DFT results

Cr2GaC (P63/mmc); PBE0 (remark: in its own antiferromagnetic order); net spin moment 0.0 Bohr magnetons per atom
double perovskite Ba2GdNbO6 (I4/m); r2SCANh; average volume per atom 15 Å³ per atom; vs experiment: volume 15.33 Å³/atom (diffraction)
TeI4 (I41/amd); GGA-PBE; theoretical energy band gap 1.8 eV
HfAu (P4/nmm); r2SCAN0; average volume per atom 19 Å³ per atom
gamma'-MoC (P63/mmc); revPBE; average volume per atom 11 Å³ per atom
AgBiP2Se6 (R-3); PBE0; theoretical Eg (direct) 3.09 eV; vs experiment: smallest direct gap 1.67 eV (20 K, micro-thermoreflectance)
layered LiVO2 (R-3m); vdW-DF-cx; heat of formation -2.4 eV per atom
honeycomb Li2IrO3; HSEsol; G_iso 55.8 GPa; polycrystalline elastic modulus E 143 GPa; ν (polycrystalline) 0.283; elastic stiffness coefficient c11 162 GPa; elastic stiffness coefficient c12 84.4 GPa; elastic stiffness coefficient c13 62.6 GPa
rhombohedral Bi2Te3 (R-3m); rVV10; longitudinal sound speed 2.76 km/s; transverse sound velocity 1.58 km/s; Debye temp. 152 K; vs experiment: longitudinal speed of sound 2600 m/s (bulk reference value), transverse speed of sound 1.55 km/s (polycrystal, 300 K, resonant ultrasound), Debye temperature 155.5 K
thenardite-type Ag2SO4; r2SCAN+D3; heat of formation -1.0 eV per atom; vs experiment: formation enthalpy -170.5 kcal/mol, or -1.0562 eV/atom (II, 298 K)
alpha-SnSe (Pnma), on the r2SCAN+rVV10 structure; r2SCAN+rVV10 with independent particles and HSE06's gap, where absorption reaches 1 per μm (remark: by direct transitions alone, 0.37 eV above the indirect gap); theoretical opt. band gap 1.41 eV; vs experiment: band gap 0.9 eV (approximate)
C15 ZrCo2 (Fd-3m); r²SCAN; average volume per atom 14 Å³ per atom; vs experiment: volume 13.89 Å³/atom (diffraction)
B19 TiPd; LAK; lattice constant a 4.567 Å; lattice parameter b 2.886 Å; cell parameter along the c axis 4.959 Å; vs experiment: a = 4.56 Å (powder, X-ray diffraction, on the paper's own axes)
rhombohedral Sb2Te3, geometry from r2SCAN plus rVV10 nonlocal correlation; G0W0@HSE06; theoretical energy band gap 0.5 eV; vs experiment: band gap 0.3 eV (tetradymite, 298 K)
brucite (Mg(OH)2); B3LYP (remark: the highest polar mode's); TO phonon frequency at Γ 3872 cm-1
Ni2SiO4 (Fd-3m); revPBE+D3 (remark: D3 may have made this false); average volume per atom 9 Å³ per atom; vs experiment: volume 9.30 Å³/atom (293 K, diffraction)
RbFeMo2O8 (P-3m1); revPBE (remark: in its own antiferromagnetic order); net spin moment 0.0 Bohr magnetons per atom
α-Cd3P2 (P42/nmc), on the r2SCAN structure; B3LYP; theoretical energy band gap 0.9 eV; vs experiment: band gap 0.5 eV (bulk)
Bi2ZnB2O7 (Pba2); GGA-PBEsol; average volume per atom 12 Å³ per atom; vs experiment: volume 12.13 Å³/atom (293 K, diffraction)
CsSc(SeO3)2 (Pnma); HSEsol; theoretical energy band gap 5.8 eV; vs experiment: optical gap 5.2 eV (298 K, UV-vis diffuse reflectance)
calcite-type VBO3; LDA; average volume per atom 8 Å³ per atom; vs experiment: volume 8.64 Å³/atom (diffraction)
2H-MoSe2 (P63/mmc), on the r2SCAN+rVV10 structure; LC-ωPBE; theoretical Eg (direct) 5.55 eV; vs experiment: smallest direct gap 1.54 eV (spectroscopic ellipsometry)
Bi2WO6 (Pca21), on the r2SCAN structure; evGW0; theoretical Eg (direct) 3.92 eV
fergusonite LaNbO4 (C2/c); BLYP; optical permittivity ε_opt 4.46
chalcopyrite ZnGeAs2, structure relaxed at the r²SCAN level; HSE06 with spin-orbit coupling; theoretical Eg (direct) 0.95 eV; vs experiment: band gap 1.15 eV (chalcopyrite, 300 K)
InSb2Se4Br (C2/m); rVV10; average volume per atom 29 Å³ per atom; vs experiment: volume 27.35 Å³/atom (293 K, diffraction)
kesterite-type Cu2ZnGeS4; GGA-PBEsol; average volume per atom 18 Å³ per atom
orthorhombic SmCrO3; r2SCAN+D4 (remark: 4f moments left out); m_spin(Cr) 2.33 Bohr magnetons
EuSe2 (I4/mcm); LDA; heat of formation -1.4 eV per atom
rhombohedral CrBr3; HSEsol (remark: the highest of several in any direction); νLO(Γ) 328 cm-1
rutile TiO2 (P42/mnm); LDA; elastic stiffness coefficient c33 528 GPa; elastic stiffness coefficient c44 125 GPa; elastic stiffness coefficient c66 245 GPa; vs experiment: C33 479 GPa (rutile, single crystal), C44 124 GPa, C66 192 GPa
GdPd (Cmcm); r²SCAN; average volume per atom 23 Å³ per atom; vs experiment: volume 22.41 Å³/atom (diffraction)